DFT results

## rhombohedral TlBiSe₂ (R3̄m), on the lattice of TlBiS2
SevenNet-l3i5 (machine-learned potential) results
remark: without LO-TO splitting
highest zone-center phonon frequency: 153 cm⁻¹

## rhombohedral ordered In₀.₅GaAl₀.₅O₃ (R3)
PBE results
remark: doubtful
hole mass (harmonic mean over directions): 1.480 m_e

## trigonal ordered WSe₁.₅Te₀.₅ (P3m1)
MACE-MPA-0 (machine-learned potential) results
remark: doubtful: it includes the strain energy of another functional's geometry
formation energy: -0.40 eV per atom

## tetragonal Mn₃FeNi₁₂ (P4/mmm)
MEAM (force field) results
lowest optical phonon at the zone centre (negative if imaginary): 77.20 cm⁻¹

## BaLi2SnSe4 (I-42m)
PBE results
formation energy: -1.18 eV per atom

## monoclinic ordered Hf₀.₅Zr₀.₅N (C2)
r2SCAN results
volume: 11.8 Å³ per atom

## hexagonal Sn₃N₄ (P6₃)
PET-OMAD-S (machine-learned potential) results
shear modulus (Hill average): 35.33 GPa
Young's modulus (Hill average): 95.71 GPa
energy relative to the P31c structure: -2.59 meV/atom
Poisson's ratio (Hill average): 0.355
Vickers hardness (empirical estimate): 5.334 GPa
longitudinal speed of sound in a polycrystal: 5.155 km/s
observed: Sn3N4 (Fd-3m): Vickers hardness = 11 GPa (load 1 N); Sn3N4 (γ, spinel, Fd-3m): shear modulus = 64 GPa (nanoindentation)

## orthorhombic ordered In₀.₅Ga₀.₅As (Pmc2₁)
PBE results
volume: 26.6 Å³ per atom

## Ag5Zn8 (I-43m)
PBE results
remark: doubtful
density of states within about 0.4 eV of the Fermi level: 0.191 states/eV per atom

## ZrPtS₂Te₂, 2D sheet
LDA results
remark: doubtful
work function: 4.75 eV

## monoclinic CaMgH₄ (P2₁/m), -0.75% biaxial strain in the (010) plane
PBE results
calculated band gap: 2.31 eV

## rhombohedral TaWCN (R3m), -3% uniaxial strain along [0001]
PBEsol results
volume: 10.5 Å³ per atom

## SnGeO2 (P4/nmm)
rev-vdW-DF2 results
lattice constant a: 3.730 Å
lattice constant c: 9.223 Å
density: 5.781 g/cm³
mean distance to the nearest neighbour: 2.165 Å

## tetragonal Pb₂AlTaO₆ (P4/mmm)
SevenNet-l3i5 (machine-learned potential) results
volume: 12.6 Å³ per atom

## 1T-SnSe₂ (P3̄m1)
PBE+D3(BJ) results
volume: 25.6 Å³ per atom
observed: volume = 25.73 Å³/atom (diffraction)

## tetragonal Na₃VF₇ (P4/mbm)
r2SCAN results
net magnetic moment: 0.09 μB per atom

## rhombohedral ordered Zr₀.₂Ti₀.₈N (R3̄m)
GFN1-xTB (tight binding) results
elastic constant C44: 115.0 GPa

## trigonal Ge₃Br₂I₄ (P3̄m1), -2% biaxial strain in the (0001) plane
rSCAN results
calculated smallest direct gap: 1.455 eV

## trigonal Ga₃P₂As (P3m1), +1.6% biaxial strain in the (0001) plane, other dimensions held
GW (G0W0 from PBE) results
calculated smallest direct gap: 1.559 eV

## trigonal TaMoN (P3m1)
revPBE results
density of states within about 0.2 eV of the Fermi level: 0.655 states/eV per atom
mean Fermi velocity: 5.251 10⁵ m/s

## orthorhombic Ge₅Si (Imm2), +1% biaxial strain in the (001) plane
Tersoff (force field) results
lowest optical phonon at the zone centre (negative if imaginary): 132.4 cm⁻¹

## trigonal MgCdPI (P3m1), +1% biaxial strain in the (0001) plane
LDA results
lowest optical phonon at the zone centre (negative if imaginary): 31.45 cm⁻¹

## Y2Ru2GeSi (Pmn21), +0.5% uniaxial strain along [100]
PBE results
density of states within about 0.4 eV of the Fermi level: 0.673 states/eV per atom
energy relative to the unstrained cell: 0.122 meV/atom
uniaxial stress, positive in tension: 0.421 GPa

## orthorhombic Cu₆B₂C₃O₃ (Pmm2)
PBE results
formation energy: 0.17 eV per atom

## orthorhombic ordered Zr₀.₂₅Ti₀.₇₅O₂ (C222)
r2SCAN results
mean electron effective mass: 0.74 electron masses

## ThCr2Si2-type LaCo2P2 (I4/mmm), +3% biaxial strain in the (110) plane
SevenNet-l3i5 (machine-learned potential) results
volume: 16.5 Å³ per atom

## tetragonal NbOF₂ (P4/mmm)
SevenNet-l3i5 (machine-learned potential) results
volume: 17.0 Å³ per atom

## trigonal ordered ZnS₀.₆₂₅Se₀.₃₇₅ (P3m1), -2% uniaxial strain along [1-100]
PBEsol results
volume: 20.2 Å³ per atom

## ZnO (F-43m)
GW (G0W0 from PBE) results
calculated band gap: 1.72 eV
observed: band gap = 3.27 eV (zinc blende)

## tetragonal Mo₉PtRuCu (P4mm)
LDA results
density of states within about 0.4 eV of the Fermi level: 0.860 states/eV per atom

## orthorhombic ordered Ga₀.₇₅Al₀.₂₅As₀.₂₅P₀.₅Sb₀.₂₅ (Aem2)
PET-OMat-S (machine-learned potential) results
formation energy: -0.34 eV per atom

## tetragonal NiPt₆Ge (P4/mmm)
WC results
net magnetic moment: 0.00 μB per atom